With PBE, we obtain for tetragonal BaPbNb2O6 (barium lead niobium oxide) in #123 a DOS within ~0.4 eV of EF of 0.297 states/eV per atom.

Calculations on Zn_{Al} in V2AlC MAX phase in #194 (12.5% Zn doping) with r²SCAN yield a DOS within ~0.4 eV of EF of 0.531 states/eV per atom.

Calculations on v_{Sn}⁰ in half-Heusler MgCuSn (simulation box of 24 atoms) with revTPSS yield a DOS within ~0.4 eV of EF of 0.357 states/eV per atom.

Calculations on Ti_{Nb} in trigonal Nb2N (niobium nitride) in #164 (substitution level 1/18) with RPBE yield a DOS within ~0.4 eV of EF of 0.452 states/eV per atom.

With rev-vdW-DF2, we obtain for NbW2SnS8 in P-6m2 a DOS within ~0.4 eV of EF of 0.258 states/eV per atom.

With GFN1-xTB (tight binding), we obtain for an atomically thin sheet of NbWS4 (niobium tungsten sulfide) a DOS within ~0.4 eV of EF of 0.572 states/eV per atom.

With PBEsol, we obtain for Zr_{Ti} (site 2 of 2) in orthorhombic ordered TiSi0.75Ge0.25 in #69 (substitution level 1/16) a DOS within ~0.4 eV of EF of 0.608 states/eV per atom.

With r²SCAN, we obtain for Al_{Sn} (next to 4 Sn) in orthorhombic Sn2Si (tin silicide) in #74 (substitution level 1/20) a DOS within ~0.4 eV of EF of 0.133 states/eV per atom.

Calculations on a neutral In interstitial in Ti4InAlC2 in P-6m2 (32-atom cell) with RPBE yield a DOS within ~0.4 eV of EF of 0.382 states/eV per atom.

With LDA, we obtain for TaNbAsP in Imm2 a DOS within ~0.4 eV of EF of 0.219 states/eV per atom, a Hill shear modulus of 115.5 GPa and a Young's modulus (Voigt–Reuss–Hill average) of 292.1 GPa.

Calculations on D023 ZrAl3 with LDA yield a DOS within ~0.4 eV of EF of 0.269 states/eV per atom.

With GFN1-xTB (tight binding), we obtain for v_{C}⁰ in hexagonal Si5C in #187 (simulation box of 36 atoms) a DOS within ~0.4 eV of EF of 0.230 states/eV per atom.

With r²SCAN, we obtain for a neutral Pd-on-Pt antisite in PtPdSi in F-43m (24-atom cell) (remark: doubtful) a DOS within ~0.4 eV of EF of 0.368 states/eV per atom.

Calculations on rhombohedral ordered Al0.75In0.25 in #166 (at a (111) biaxial strain of -1.5%) with r²SCAN yield a DOS within ~0.4 eV of EF of 0.415 states/eV per atom.

With PBEsol, we obtain for v_{Te}⁰ in rhombohedral ordered YTe0.5Se0.5 in #166 (simulation box of 28 atoms) a DOS within ~0.4 eV of EF of 0.484 states/eV per atom.

Calculations on In substituting for Cd in Li2CdPb in Fm-3m (1 in 8) with PBEsol (remark: doubtful) yield a DOS within ~0.4 eV of EF of 0.273 states/eV per atom.

With PBEsol, we obtain for W_{Nb} (6-fold site) in tetragonal Nb3B2 (niobium boride) in #127 (substitution level 1/18) a DOS within ~0.4 eV of EF of 0.302 states/eV per atom.

Calculations on v_{Cu}⁰ in rhombohedral Al-Cu compound AlCu in #166 (simulation box of 32 atoms) with PBEsol (remark: doubtful: the k-mesh, or the interpolation on it, may be too coarse) yield a DOS within ~0.4 eV of EF of 0.321 states/eV per atom.

With optB86b-vdW+U, we obtain for trigonal Ce2YO3 (cerium yttrium oxide) in #164 (remark: doubtful) a DOS within ~0.4 eV of EF of 0.734 states/eV per atom.

Calculations on v_{S}⁰ (site 4 of 4) in orthorhombic NbW2MoS8 (niobium tungsten molybdenum sulfide) in #25 (simulation box of 24 atoms) with PBE+D3(BJ) (remark: doubtful) yield a DOS within ~0.4 eV of EF of 0.282 states/eV per atom.

Calculations on Ta2Nb3N5 in Amm2 with PBEsol yield a DOS within ~0.4 eV of EF of 0.100 states/eV per atom.

Calculations on Sc substituting for Hf (site 2 of 3) in Hf2TiC3 in P2/m (25% Sc) with PBEsol yield a DOS within ~0.4 eV of EF of 0.220 states/eV per atom.

With PBE, we obtain for P_{C} in tetragonal V2CN in #123 (substitution level 1/8) a DOS within ~0.4 eV of EF of 0.684 states/eV per atom.

In the lab, AlRu (Pm-3m) shows a shear modulus of 106 GPa (polycrystal, experimental column of Table 8) and a Young's modulus of 267 GPa. Calculations on CsCl-type AlRu with PBE yield a DOS within ~0.4 eV of EF of 0.754 states/eV per atom, a Hill shear modulus of 106.2 GPa, a Young's modulus (Voigt–Reuss–Hill average) of 271.4 GPa, a stiffness matrix element C11 of 314.9 GPa, a stiffness matrix element C12 of 148.5 GPa and a stiffness matrix element C44 of 125.0 GPa.

Calculations on Va_{Si}⁰ in cubic V3Si (simulation box of 32 atoms) with PBEsol yield a DOS within ~0.4 eV of EF of 1.250 states/eV per atom.

With PBE+SOC, we obtain for Ti_{Ta} in MoSi2-type TaNi2 (20% Ti doping) a DOS within ~0.4 eV of EF of 0.487 states/eV per atom.

Calculations on monoclinic ordered Zn0.5Hg0.5B2CSi in #6 with LDA yield a DOS within ~0.4 eV of EF of 0.122 states/eV per atom.

Calculations on trigonal ordered Ta0.5Nb0.5SiC2 in #156 with r²SCAN yield a DOS within ~0.4 eV of EF of 0.349 states/eV per atom.

Calculations on As_{Sn} in trigonal ordered Sn0.125Ge0.625Si0.25 in #156 (substitution level 1/4) with GFN1-xTB (tight binding) yield a DOS within ~0.4 eV of EF of 0.200 states/eV per atom.

With PBE+D3(BJ), we obtain for ZrSeTe in P3m1 a DOS within ~0.4 eV of EF of 0.267 states/eV per atom.

Calculations on rock-salt AlAs in Fm-3m with r²SCAN yield a DOS within ~0.4 eV of EF of 0.323 states/eV per atom.

With PBEsol, we obtain for Mn_{Cr} in MnP-type CrP in #62 (substitution level 1/16) a DOS within ~0.4 eV of EF of 0.879 states/eV per atom.